Computed values

When a H interstitial (Hᵢ) in ZnSiO₃ (space group Pnma, #62) is calculated with the study of a defect in DD-RSH-CAM (on r2SCAN+rVV10's structures), the interstitial H donor level below the CBM (DD-RSH-CAM) is 1.76 eV, the defect acceptor level above the VBM (DD-RSH-CAM) is 5.53 eV and the depth of the deepest CTL from the closest band edge (DD-RSH-CAM functional) is 1.76 eV.
When MgSnS₂ (space group Pnma, #62) is calculated with evGW0 from r2SCAN, the minimum direct band gap (evGW0) is 3.23 eV.
When a NbNi₆Al(1 1 1) slab (space group P4/mmm, #123) (NM calculation) is calculated with r²SCAN, the specific surface energy is 2.6 J/m^2.
When ZnV3O8 (space group Ima2) is calculated with r2SCAN+U, the bulk elastic modulus is 120 GPa.
We ran HSE on ordered CuGa₀.₅Al₀.₅O₂ (space group C2/c, #15) and found that its computed band gap is 3.0 eV. In experiments on CuGa0.5Al0.5O2 (alloy, R-3m), the band gap is 2.84 eV (optical absorption).
When the (221) surface of HfZn (space group Pm-3m) is calculated with r²SCAN, the work function φ is 4.0 eV.
When AlTi₄N₄ (space group I4/m, #87) is calculated with r²SCAN, the mass density is 4.93 g/cm^3, the energy relative to competing phases is 213 meV atom⁻¹, the cohesion energy is 6.17 eV per atom and the Fermi-level density of states is 0.39 per eV per atom.
We ran r²SCAN on a Ta₂Au₆Al(0 0 1) slab (space group Fmmm, #69) and found that its specific surface energy is 1.0 J/m^2.
We ran r²SCAN on Pd₃Te (space group Cmcm, #63) and found that its computed band gap is 0.0 eV. Experiment gives Pd3Te (phase not stated) a band gap of 0 eV (a metal, no gap).
We ran r²SCAN on the (1-32) surface of ZnGa5HfN7 (space group P1) and found that its specific surface energy is 1.9 J/m^2.
When BeNiAl₄O₈ (space group R-3m, #166) is calculated with r2SCAN+U, the magnetization M is 0.0 μ_B/atom.
When 4H-InAs (space group P63mc) is calculated with r2SCAN+rVV10, the modulus of rigidity (G) is 28 GPa and the Young's modulus of elasticity is 74 GPa. In experiments on InAs (F-43m), the shear modulus is 29.5 GPa (isotropic average of measured elastic constants) and the Young's modulus is 76 GPa (polycrystal).
We ran r2SCAN+rVV10 on a KScGeO₄(1 0 0) slab (space group Pnma, #62) and found that its specific surface energy is 0.4 J/m^2.
We ran r²SCAN on TaMnSb (space group P4/nmm, #129) and found that its mass density is 10.15 g/cm^3, its energy relative to competing phases is 32 meV atom⁻¹, its cohesion energy is 4.74 eV per atom and its Fermi-level density of states is 0.65 per eV per atom.
When a Na dopant on a Sr site (Na_Sr) in Sr₂RhTaO₆ (space group P2₁/c, #14) is calculated with r2SCAN, against HSE06's band edges, the dopant acceptor ionization energy EA − EV is 0.40 eV and the trap depth of the deepest defect level, relative to the nearest band edge is 0.40 eV.
When an AgSnF₅(1 0 0) slab (space group C2/c, #15) is calculated with r²SCAN, the VBM depth below vacuum is 7.9 eV.
When Cs2TeF4 (space group P4/mmm) is calculated with r2SCAN+rVV10, the volume is 26 A^3/atom.
When GeTe (space group Pca2₁, #29) is calculated with r2SCAN+D4, the magnetization M is 0.0 μ_B/atom.
We ran the RPA on two polymorphs (on r2SCAN's orbitals) on ordered Mg₀.₅Zn₀.₅O (space group I4₁/amd, #141) and found that its random-phase approximation (RPA) energy referenced to the alternative crystal structure is 0.0 meV atom⁻¹.
We ran r²SCAN on GdHf₆TaO₁₆ (space group P1, #1) and found that its mass density is 9.80 g/cm^3, its energy relative to competing phases is 36 meV atom⁻¹ and its cohesion energy is 7.68 eV per atom.
When TiRh2Ga2 (space group P-3m1) is calculated with r²SCAN, the magnetization M is 0.0 μ_B/atom.
We ran r2SCAN+rVV10 on KNa2Mg2F7 (space group I4/mmm) and found that its magnetization M is 0.0 μ_B/atom.
When CsNb₅W₄Si₁₈N₃₆ (space group Amm2, #38) is calculated with r²SCAN, the volume is 14 A^3/atom.
When Pt₂Bi₃Br₂ (space group R-3m, #166) is calculated with r2SCAN+D4, the volume is 27 A^3/atom.
We ran a fit to the RPA's screening (on r2SCAN's bands) on Cd2GeAs4 (space group Pnma) and found that its inverse screening length is 1.18 Å⁻¹.
When a BeF₂(0001) slab (space group R-3m, #166) is calculated with r2SCAN+rVV10 (remark: may be polar), the specific surface energy is 1.4 J/m^2.
We ran r²SCAN on Li₃AlAs₂ (space group Cmce, #64) and found that its modulus of rigidity (G) is 39 GPa and its Young's modulus of elasticity is 91 GPa.
We ran r²SCAN on Hf₂CuAu₃ (space group P4/nmm, #129) (remark: the magnetic order is undecided) and found that its site magnetic moment (max.) is 0.10 μB, its spontaneous magnetization is 0.04 T and its spin polarization ratio at the Fermi energy (absolute value) is 22 %.
We ran HSE on Sr₁₀AgO₂(PO₄)₆ (space group P-3, #147) and found that its computed band gap is 1.4 eV.
We ran r²SCAN on the (01-12) surface of LuGaF6 (space group R-3) and found that its VBM depth below vacuum is 9.8 eV.
When V₃O₂Te₄ (space group C2/m, #12) is calculated with r2SCAN+rVV10 (remark: the magnetic order is undecided), the site magnetic moment (max.) is 2.21 μB, the spontaneous magnetization is 0.29 T, the spin polarization ratio at the Fermi energy (absolute value) is 76 % and the E(lowest non-FM order) − E(FM) is 3 meV per magnetic atom.
We ran r2SCAN+rVV10 on AcBiO2Te (space group Cmcm) and found that its mass density is 8.88 g/cm^3, its energy relative to competing phases is 3 meV atom⁻¹ and its cohesion energy is 5.07 eV per atom.